AlCu (space group Pm3̄m, #221) | MACE-MPA-0 (machine-learned potential) | volume 13.2 Å³ per atom [observed: AlCu (C2/m): volume = 14.03 Å³/atom (diffraction)]
cubic perovskite PbZrO₃ | SevenNet-l3i5 (machine-learned potential) | volume 14.9 Å³ per atom [observed: PbZrO3 (Pbam): volume = 14.25 Å³/atom (300 K, diffraction)]
TaZn₂ (space group Fd3̄m, #227), +0.5% [111] uniaxial strain | PBEsol | volume 14.4 Å³ per atom
HfFeH₂ (space group Cmmm, #65) | PBE (remark: doubtful) | volume 8.6 Å³ per atom
ordered W₀.₅Mo₀.₅Al₅ (space group P312, #149) | EAM (force field) | volume 17.0 Å³ per atom
In6WO12 (space group R-3), -1% uniaxial strain along [1-100] | PBEsol | volume 12.2 Å³ per atom [observed: unstrained In6WO12 (R-3): volume = 12.19 Å³/atom (diffraction)]
Ti₂Ta₂NbNi₅ (space group P4/mmm, #123) | SevenNet-0 (machine-learned potential) | volume 14.0 Å³ per atom
ordered Ni₂Ge₀.₇₅Si₀.₂₅ (space group P6̄m2, #187) | MACE-MPA-0 (machine-learned potential) | volume 11.7 Å³ per atom
ordered Hg₀.₅Zn₀.₅Te (space group R3m, #160), biaxially strained by +1% in the (112̄0) plane | PET-OMat-S+D3(BJ) (machine-learned potential) | volume 32.0 Å³ per atom
GeSi₂C₂Sn (space group Imm2, #44), biaxially strained by -0.75% in the (010) plane | LDA | volume 14.5 Å³ per atom
TaGa₂ (space group P6/mmm, #191) | PET-OMAD-S (machine-learned potential) | volume 15.7 Å³ per atom
HfV (space group P6̄m2, #187) | PBEsol | volume 17.7 Å³ per atom
KYAg₈ (space group C2/m, #12) | MACE-MPA-0 (machine-learned potential) | volume 23.2 Å³ per atom
RhNi₅Al₆ (space group P4/mmm, #123) | r²SCAN | volume 12.0 Å³ per atom
ordered Mg₀.₂₅Zn₀.₇₅O (space group P3m1, #156), biaxially strained by +1.5% in the (0001) plane | PBE | volume 12.5 Å³ per atom
rock salt HfC | PBE | volume 12.6 Å³ per atom